orthorhombic CoSnH3 (Cmcm) (at p = 4 GPa) was studied in LDA, where its mean density of states in a window of roughly ±0.2 eV centred on E_F equals 0.283 states/eV per atom. platinum was studied in AM05, where its V/N equals 14.9 Å^3/atom. Experimentally, it has a volume of 15.08 Å³/atom (diffraction). Within PBEsol, monoclinic IrRh2Al3 (C2/m) ((001) in-plane biaxial strain of -2.4%) is found to have a V/N of 12.8 Å^3/atom. Within LDA, Bi3SbSe3Te3 (Cm) (+1% biaxial strain in the (001) plane) is found to have a V/N of 30.1 Å^3/atom. β-diantimony tetroxide was studied in PBEsol+D3(BJ), where its calculated smallest direct gap equals 2.016 eV. In experiments on SbO2 (Pna21), the band gap is 3.26 eV (powder, UV-vis absorption at room temperature). Within rev-vdW-DF2, hexagonal HfFeGe (P-62m) ((10-10) in-plane biaxial strain of -1%) is found to have a mean density of states in a window of roughly ±0.2 eV centred on E_F of 0.554 states/eV per atom. monoclinic TiSe2O6 (P2_1/c) ((001) in-plane biaxial strain of +0.8%) was studied in PBEsol, where its calculated smallest direct gap equals 2.584 eV. Within PBE, tetragonal TiFeCoPt (P4mm) is found to have a mean density of states in a window of roughly ±0.2 eV centred on E_F of 0.919 states/eV per atom, a mean Fermi speed of 2.112 10⁵ m/s, an electron spin polarization in an energy window around E_F of -69.11 % and a maximum local spin moment of 2.218 μ_B. Within r2SCAN, tetragonal ZrNbN2 (P4/mmm) ((001) in-plane biaxial strain of +3.6%) (remark: without LO-TO splitting) is found to have a top zone-centre optical mode of 516 1/cm. orthorhombic Co3Ag3Sn2 (Pmm2) was studied in SCAN, where its magnetic moment equals 0.68 Bohr magnetons per atom. Within BLYP, tetragonal Ca2BiTaO6 (P4/mmm) is found to have an E_f of -2.38 eV per atom. trigonal SnSiS4 (P3m1) was studied in r2SCAN, where its calculated smallest direct gap equals 1.651 eV. trigonal In4Se3S (P3m1) ((0001) in-plane biaxial strain of -2%) was studied in HSE06, where its calculated smallest direct gap equals 1.565 eV. orthorhombic FeNi2 (Cmmm) ((100) in-plane biaxial strain of +1.5%) was studied in EAM (force field), where its strain energy equals 4.395 meV atom⁻¹ and its average in-plane stress (tensile positive) equals 3.998 GPa. Within rev-vdW-DF2, rhombohedral GeSi4C5 (R3m) is found to have a V/N of 10.8 Å^3/atom. rhombohedral zinc metasilicate (R-3) (with the lattice vectors of ZnGeO3) was studied in HSE06@PBE, where its calculated energy gap equals 4.26 eV. rhombohedral AlIn (R-3m) was studied in PBE (remark: doubtful), where its energy relative to the ordered P4/mmm structure equals 5.893 meV atom⁻¹. Within PBE, a sheet of CoBr2 (-1.5% biaxial strain in its plane) is found to have an electron affinity (EA) of 5.21 eV. tetragonal PbTiO2Te (P4/mmm) was studied in PBE, where its V/N equals 19.0 Å^3/atom. Within PBE, hexagonal Sr2AgAuP2 (P-6m2) (remark: doubtful) is found to have a mean density of states in a window of roughly ±0.2 eV centred on E_F of 0.035 states/eV per atom. Within r2SCAN, rutile NiF2 (P42/mnm) is found to have a V/N of 11.0 Å^3/atom. As measured, it has a volume of 11.11 Å³/atom (diffraction). ferroelectric SnPS3 was studied in r2SCAN, where its m_h* (harmonic average over directions) equals 0.749 m_e. hexagonal V9Zr (P-6m2) was studied in PET-MAD-S 1.6 (machine-learned potential) (remark: without LO-TO splitting), where its top zone-centre optical mode equals 310 1/cm. rock-salt HfC (Fm-3m) (+0.5% biaxial strain in the (001) plane) was studied in r2SCAN, where its mean density of states in a window of roughly ±0.2 eV centred on E_F equals 0.130 states/eV per atom. Within PBE+D3(BJ), orthorhombic silicon disulfide is found to have a lowest optical-branch frequency at the BZ center (negative for an imaginary mode) of 85.05 1/cm and a mean electronic dielectric constant ε_∞ of 4.276. rhombohedral La2PtPdBi2 (R3m) was studied in SevenNet-0 (machine-learned potential) (remark: without LO-TO splitting), where its top zone-centre optical mode equals 111 1/cm. Within LDA, Sb2Te3 (R-3m) (at 6 GPa) is found to have a calculated energy gap of 0.00 eV. Experimentally, Sb2Te3 (tetradymite, R-3m) at ambient pressure has a band gap of 0.3 eV (298 K). hexagonal EuYRu4Al6 (P6/mmm) was studied in PBEsol, where its a-axis lattice constant equals 5.423 angstrom, its c-axis lattice parameter equals 8.013 angstrom, its density ρ equals 6.566 g/cc, its ⟨d_NN⟩ equals 2.639 angstrom, its shortest Eu–X distance (X in the first shell) equals 3.131 angstrom and its d_max from Eu to its first coordination shell equals 3.374 angstrom. cubic Co2FeAl (Fm-3m) was studied in r2SCAN, where its mean Fermi speed equals 5.855 10⁵ m/s and its maximum local spin moment equals 2.930 μ_B. Measurements on CoFe0.5Al0.5 (Pm-3m) find an ordered moment of 2.68 μB (film, 10 nm, for Fe, 300 K, XMCD sum rules). Within PET-OMAD-S (machine-learned potential), rhombohedral In3Al4As3Sb4 (R3m) is found to have an E_f of -0.16 eV per atom. monoclinic Ni3Cu4 (C2/m) (ε_[010] = +0.5%, uniaxial) was studied in PBEsol (remark: doubtful), where its mean density of states in a window of roughly ±0.2 eV centred on E_F equals 0.838 states/eV per atom and its electron spin polarization in an energy window around E_F equals -14.55 %. Within PBEsol, rhombohedral CoNi2Cu2 (R3m) ((0001) in-plane biaxial strain of +1.5%) is found to have a V/N of 10.9 Å^3/atom.